InGa3AlAs2Sb3 [Cm], at 6 GPa / PET-MAD-S 1.6 (machine-learned potential) / min. optical phonon freq. at Γ (imag. as negative) 35.10 1/cm
KSbS [P21/m] / LDA (remark: doubtful) / hole effective mass (harmonic mean over directions) 0.463 mₑ
Sr2AgGa [P4/mmm, No. 123] / r²SCAN (remark: doubtful) / DOS within ~0.2 eV of EF 0.691 states/eV per atom / Fermi-surface average of vF 4.243 10⁵ m/s
ZrAuAl [P63mc, No. 186] / PBEsol / ρλ figure of merit for basal-plane transport 33.54 10⁻¹⁶ Ω m² / ρλ along the c-axis 37.64 10⁻¹⁶ Ω m² / Poisson's ratio (Voigt–Reuss–Hill average) 0.263 / longitudinal wave velocity of the polycrystalline aggregate 4.883 km s⁻¹ / transverse wave speed cT in a polycrystalline solid 2.771 km s⁻¹ / Debye temperature derived from elastic moduli 348.0 K
GeBi4Te7 [P-3m1, No. 164], uniaxial ε_[11-20] = -2.4%, ε⊥ = 0 / rVV10 (remark: without LO-TO splitting) / highest-frequency Γ mode without LO–TO splitting 143 1/cm
La2CaAl [P4/mmm, No. 123] / OFR2 / ΔEf -0.15 eV atom⁻¹
alpha-Sr2VO4 [I4/mmm, No. 139], (100) plane strained biaxially by +1.6% / r²SCAN / DOS within ~0.2 eV of EF 0.278 states/eV per atom / spin polarization near EF 98.14 % / maximum local spin moment 0.858 Bohr magnetons / strain energy Es 5.657 meV/atom / mean in-plane stress σ∥ (positive = tensile) 4.210 GPa
IrCoAl2 [Fm-3m], on the lattice of IrRhAl2 / HSE06 / magnetization M 0.23 Bohr magnetons per atom
BaAg2Al [R-3m, No. 166] / MS2 / average volume per atom 26.5 Å³ per atom
Ta3W3N4 [P4mm] / r²SCAN / lattice parameter a 3.026 Å / length of lattice vector c 12.70 Å / density 16.43 g/cc / avg. NN distance rNN 2.183 Å
ZrVSb [I4/mmm] / HSEsol+SOC / min. optical phonon freq. at Γ (imag. as negative) 97.17 1/cm
hcp Al / BEEF-vdW / average volume per atom 16.4 Å³ per atom; vs measured: Al (Fm-3m): volume = 16.60 Å³/atom (diffraction)
BeZr [Cmcm] / PBEsol / average volume per atom 15.6 Å³ per atom
In5Ga [C2/m, No. 12] / HSE06 / DOS within ~0.2 eV of EF 0.360 states/eV per atom
MgZnO2 [P-4m2], -1.5% biaxial strain in the (001) plane / PET-OMat-S (machine-learned potential) / strain energy Es 2.072 meV/atom / mean in-plane stress σ∥ (positive = tensile) -1.824 GPa
Ni3In2Ge [P6/mmm, No. 191], (11-20) plane strained biaxially by -0.8% / PET-MAD-S 1.6 (machine-learned potential) / strain energy Es 1.206 meV/atom / mean in-plane stress σ∥ (positive = tensile) -1.514 GPa
Cs2CoS2F [P-3m1] / HSE06 / calculated Eg (direct) 2.211 eV / arithmetic mean of the Voigt and Reuss shear moduli 32.57 GPa / VRH Young's modulus 80.99 GPa / elastic stiffness coefficient c11 105.0 GPa / elastic stiffness coefficient c12 24.48 GPa / elastic stiffness coefficient c13 27.28 GPa
Cu2VS4 [P-42m], +2.4% biaxial strain in the (001) plane / rVV10 / min. optical phonon freq. at Γ (imag. as negative) 76.40 1/cm
WOF3 [Cmcm, No. 63], (100) plane strained biaxially by +2.4% / LAK / DOS within ~0.2 eV of EF 0.698 states/eV per atom
Y2ZrCu3 [P-3m1, No. 164] / N12 / DOS within ~0.2 eV of EF 1.163 states/eV per atom
TiAg3Te4 [P-43m, No. 215] / r²SCAN / DOS within ~0.2 eV of EF 0.885 states/eV per atom
Ti2MoNi [Cmmm, No. 65] / LDA / DOS within ~0.4 eV of EF 0.952 states/eV per atom
Ni3Pd [I4/mmm, No. 139] / MACE-MPA-0 (machine-learned potential) (remark: without LO-TO splitting) / highest-frequency Γ mode without LO–TO splitting 239 1/cm
MoZn8 [I4/mmm, No. 139] / PBEsol / DOS within ~0.2 eV of EF 0.412 states/eV per atom / arithmetic mean of the Voigt and Reuss shear moduli 50.54 GPa / VRH Young's modulus 132.8 GPa / elastic stiffness coefficient c11 186.7 GPa / elastic stiffness coefficient c12 69.14 GPa / elastic stiffness coefficient c13 96.47 GPa
ordered ScSe0.5S0.5 [P63/mmc, No. 194] / LDA / average volume per atom 17.9 Å³ per atom
ScPt2Ga [P63/mmc, No. 194] / PBEsol / average volume per atom 16.8 Å³ per atom
ZrCoNiSi2 [I-4m2, No. 119], uniaxial strain ∥ [001]: -2% / HSE06 / average volume per atom 13.6 Å³ per atom
CaPdGa2Ge [I4mm, No. 107] / SOGGA11 / DOS within ~0.2 eV of EF 0.349 states/eV per atom
BeRuTi2 [P4/mmm, No. 123] / r²SCAN (remark: doubtful: it includes the strain energy of another functional's geometry) / ΔE_mix vs. Pm-3m BeTi and Pm-3m RuTi 45.10 meV/atom
Sc3Ru2Ir [P4/mmm, No. 123] / SevenNet-0 (machine-learned potential) / ΔEf -0.77 eV atom⁻¹
L12 Mn3Ge [Pm-3m] / LAK (remark: doubtful) / average volume per atom 16.0 Å³ per atom
ordered Mg0.25Hg0.75S [P-4m2, No. 115] / HLE17 / me* 0.15 mₑ